Computed values

1. K2 S4 Zn3 in Ibam: HSE06 calculated min. direct gap 3.81 eV, calculated band gap with SOC 3.76 eV; vs observed: K2 S4 Zn3 (P2/c): band gap 3.7 eV (powder, diffuse reflectance)
2. AcMg3Sb3 in R-3: r2SCAN+rVV10 ⟨q_Bader⟩(Ac) 1.79 e, ⟨q_Bader⟩(Mg) 1.55 e, ⟨q_Bader⟩(Sb) -2.15 e
3. B2 Eu1 Ir2 La1 N2 in P4mm: r2SCAN unscreened Drude plasma frequency ħω_p 3.47 eV, smallest principal Drude plasma energy ħω_p 1.86 eV, lowest plasmon excitation energy 15.07 eV, solar absorptance at zero transmittance 53 %, visible light transmission (VLT) through a 10 nm film 38 %, width of the energy range where the principal components of Re ε differ in sign 0.00 eV
4. Ge7 Si9 in P1: r2SCAN shortest Si–Si distance 2.35 Å, minimum Ge–Si interatomic distance 2.38 Å
5. As1 Pd5 Ta1 in P4/mmm: r2SCAN N(EF) with SOC 0.61 per eV per atom
6. BiAlS in C2/m: r2SCAN+rVV10 average volume of bismuth atoms by Bader partitioning 42.2 Å^3, average volume of aluminum atoms by Bader partitioning 8.0 Å^3, average volume of sulfur atoms by Bader partitioning 34.2 Å^3
7. Br5 Ge1 Rb2 Tl1 in Cmc21: r2SCAN+rVV10 ΔE_hull 36 meV/atom, crystal binding energy relative to isolated atoms 3.00 eV atom⁻¹, calculated density 4.61 g/cm^3, spin-orbit-corrected formation energy per atom -1.262 eV atom⁻¹
8. O10 Os2 Sm3 in P-1: r2SCAN E_form -2.50 eV atom⁻¹
9. Al4 Ca2 Ge2 Pt1 in I4/mmm: r2SCAN CIELAB lightness L* 75, CIELAB a* -1, colour coordinate b* -4, C* value in CIELAB color space 4
10. BaZrPt in P4/nmm: r2SCAN unscreened Drude plasma frequency ħω_p 3.66 eV, smallest principal Drude plasma energy ħω_p 2.85 eV, lowest plasmon excitation energy 10.51 eV, Q_LSP (−ε′/ε″) at 633 nm 0.02, solar absorptance at zero transmittance 52 %, visible light transmission (VLT) through a 10 nm film 40 %
11. Ag1 Cl1 Hg1 in Pmn21: r2SCAN+rVV10 calculated Eg^dir (with SOC) 0.40 eV
12. Cu3 Er2 Rb1 Se5 in Cmcm: r2SCAN electron band mass 0.53 mₑ
13. Co1 Hf1 Ir1 Sc1 in F-43m: r2SCAN stiffness matrix element C11 266 GPa, stiffness matrix element C12 116 GPa, stiffness matrix element C44 85.6 GPa
14. H1 O5 P1 V1 in C2/c: HSE06 maximum magnitude of the atomic-sphere moment μ(V) 0.81 μ_B
15. Fe1 Ir6 Ti5 in Immm: r2SCAN resistivity × MFP, worst axis 43.8 ×10⁻¹⁶ Ω m², spin polarization of the current 26 %
16. Ag2 Ga1 Pd3 in Cmmm: r2SCAN density of states at the Fermi level 0.26 per eV per atom
17. PbPtBr6 in C2/c: r2SCAN+rVV10 E_form -0.62 eV atom⁻¹
18. Mg3 Ti2 Zr2 in Cmmm: r2SCAN average volume of magnesium atoms by Bader partitioning 18.2 Å^3, average volume of zirconium atoms by Bader partitioning 28.0 Å^3, average volume of titanium atoms by Bader partitioning 19.7 Å^3
19. Ge3 Zr5 in P63/mcm: r2SCAN partial DOS of Zr 4d states at EF per eV and Zr atom 0.59, partial DOS of Ge 4s states at EF per eV and Ge atom 0.005, partial DOS of Ge 4p states at EF per eV and Ge atom 0.073
20. Na1 Rb2 S4 V1 in Fddd: r2SCAN+rVV10 E(VB) − E(VB−1) 0.00 eV
21. TaVCo2Sn2 in Pm: r2SCAN E(VB) − E(VB−1) 0.00 eV
22. F8 Sr1 Tl2 U1 in Pmmm: r2SCAN+U m*_DOS (electrons) 33 mₑ, effective conduction band density of states (300 K) 4.7e+21 per cm³, energy separation to the next conduction band of the same spin 0.00 eV, hole DOS effective mass 17 mₑ, effective density of states in the valence band at 300 K 1.8e+21 per cm³, E(VB) − E(VB−1) in the spin channel of the valence-band maximum 0.20 eV
23. Mg3 Y1 Zn1 in P21/m: r2SCAN minimum Mg–Zn interatomic distance 2.74 Å, minimum Y–Zn interatomic distance 3.01 Å
24. Cs5HBr4 in I4/mmm: r2SCAN+rVV10 electron band mass 0.59 mₑ
25. C16H20Cl2N4O4 in C2: r2SCAN+rVV10 mh* at 12° from [101] 3.6 mₑ, mh* at 6° from [10−1] 8.9 mₑ, b-axis hole mass mh,b 11 mₑ
26. Br6 Np1 Sn1 Tl1 in P-31c: r2SCAN+rVV10 μ_Np 3.76 μ_B
27. Ca2Sc2CBi2 in I4/mmm: r2SCAN interband contribution to ε2 at 3 eV 12, interband contribution to ε2 at 5 eV 8.2
28. La2CuSn3 in Fmmm: r2SCAN N(EF) with SOC 0.36 per eV per atom
29. Pd8Cu3 in C2/m: r2SCAN total magnetic moment per atom 0.12 Bohr magnetons per atom
30. Ge2 Mn1 Ru1 Y1 in I-4m2: r2SCAN total magnetic moment per atom 0.58 Bohr magnetons per atom
31. C7H3NO6U in P212121: r2SCAN+rVV10 ΔE_hull 175 meV/atom, crystal binding energy relative to isolated atoms 5.97 eV atom⁻¹, calculated density 3.21 g/cm^3, spin-orbit-corrected formation energy per atom -1.035 eV atom⁻¹
32. O6 Ru2 Zn1 in P321: r2SCAN K0 226 GPa